{"formula": "NaZnH3", "sg": "C2/c", "xc": "r²SCAN", "magnetic moment [μB/atom]": 0.0}
{"formula": "Cs₂NaFe₃O₆", "sg": "C2, #5", "case": "transition: Néel", "xc": "r²SCAN fit to orders", "mean-field Néel temperature by the fit to orders [K]": 1995, "Curie-Weiss temperature by the fit to orders [K]": -2048, "magnon bandwidth by the fit to orders [meV]": 211, "magnon speed by the fit to orders [km/s]": 66.3}
{"formula": "HgMo₃Te₃", "sg": "P6₃/m, #176", "xc": "r²SCAN", "density [g/cm³]": 7.32, "energy above competing phases [meV/atom]": 14, "cohesive energy [eV/atom]": 3.66}
{"formula": "YOs₄B₄", "sg": "P4₂/n, #86", "xc": "r²SCAN", "formation energy [eV/atom]": -0.4}
{"formula": "Tl₃PS₆", "sg": "C2, #5", "xc": "r²SCAN", "magnetic moment [μB/atom]": 0.0}
{"formula": "natisite-type Li₂VSiO₅", "experiment": "volume = 9.98 Å³/atom (293 K, diffraction)", "xc": "GGA-PBEsol", "volume [Å³/atom]": 10}
{"formula": "Mg₂SbSeI₅", "sg": "Cm, #8", "xc": "HSE", "calculated band gap [eV]": 2.0}
{"formula": "LiCrSe", "sg": "P4/nmm, #129", "xc": "HSE", "calculated least direct gap [eV]": 0.89}
{"formula": "ZnMo₃S₄", "sg": "P1, #1", "xc": "r²SCAN", "bulk modulus [GPa]": 88}
{"formula": "ZnSnF₆", "sg": "R3̄, #148", "experiment": "volume = 13.55 Å³/atom (diffraction)", "xc": "GGA-PBE", "volume [Å³/atom]": 15}
{"formula": "Ti₂RhIrBi₂", "sg": "I4̄2d, #122", "xc": "HSE", "calculated band gap [eV]": 1.4}
{"formula": "Li₅Mn₃O₈", "sg": "F222, #22", "xc": "r²SCAN+U", "largest atomic moment [μB]": 3.05, "magnetisation [T]": 0.87, "size of the spin polarisation at Fermi level [%]": 100, "lead of parallel spins over the best other order [meV per magnetic atom]": 6}
{"formula": "SrSe11O23", "sg": "Pc", "xc": "r²SCAN+rVV10", "formation energy [eV/atom]": -0.9}
{"formula": "LiV2F6", "sg": "P312", "xc": "r²SCAN+U", "formation energy [eV/atom]": -3.2}
{"formula": "FeI₃", "sg": "P6₃/mcm, #193", "xc": "r²SCAN+rVV10", "density [g/cm³]": 5.22, "cohesive energy [eV/atom]": 2.57}
{"formula": "LuAuO₂", "sg": "P6₃/mmc, #194", "xc": "r²SCAN+rVV10", "density [g/cm³]": 10.87, "cohesive energy [eV/atom]": 5.97}